* ZrY₂O₅ (Pnma): DFT-r2SCAN ion-clamped dielectric constant (r²SCAN) 3.94
* K3Tl(TeO3)2 (P-3): DFT-r2SCAN net magnetic moment μ 0.00 μB/atom
* Er2Ru3Si5 (Ibam): DFT-r2SCAN crystal density 8.09 g cm⁻³, energy relative to competing phases -36 meV/atom, N(E_F) 0.15 per eV per atom
* Cu₂SrO₃ (Cmmm): r2SCAN+U crystal density 5.50 g cm⁻³, energy relative to competing phases 10 meV/atom
* NdMg5Bi4 (P-3m1): DFT-r2SCAN formation energy per atom -0.46 eV per atom
* Tm₃B₅O₁₂ (Pmna): DFT-r2SCAN (remark: 4f moments left out) net magnetic moment μ 0.00 μB/atom
* Sn₂Ag₃Si₃P₆ (I4̄3m): G0W0 with spin-orbit coupling calculated energy gap 0.55 eV
* InCdAgSe₃ (I4̄2d): DFT-HSE06 calculated smallest valence-to-conduction band separation at the same k-point 1.05 eV
* Nb₃C₂ (Fddd): r2SCAN+rVV10 net magnetic moment μ 0.00 μB/atom
* Dy4GaS2 (Cmcm), (012) surface: DFT-r2SCAN work function 3.66 eV
* BiMg2FeO6 (R3): r2SCAN+U volume per atom 11.2 A^3/atom
* Sn₂CaO₄ (Imma): DFT-HSE06 calculated energy gap 2.37 eV
* Ho₆SbO₁₂ (R3̄): DFT-r2SCAN crystal density 8.55 g cm⁻³, energy relative to competing phases 21 meV/atom, N(E_F) 0.42 per eV per atom
* aluminium selenide (Al₂Se₃) (Cc), start: r²SCAN: GW (G0W0@r2SCAN) calculated energy gap 3.56 eV; vs lab value: band gap 3.1 eV
* tau4-Al₃FeSi₂ (Pbcn): DFT-PBEsol electron-phonon resistivity at room temperature along the direction of highest conductivity 31.77 μΩ-cm, ratio of the resistivity along the least conductive direction to that along the most conductive 3.05, resistivity due to phonon scattering at 77 K, calculated with Ziman's formula 5.06 μΩ-cm, temperature coefficient of resistivity (TCR) due to electron-phonon scattering at room temperature 0.408 % per K, electron momentum relaxation time at room temperature (Drude model) 11.1 fs, DFT-PBEsol intraband plasma frequency 2.80 eV
* Ga₇CdBa₂ (P4̄m2): DFT-r2SCAN compression modulus 52 GPa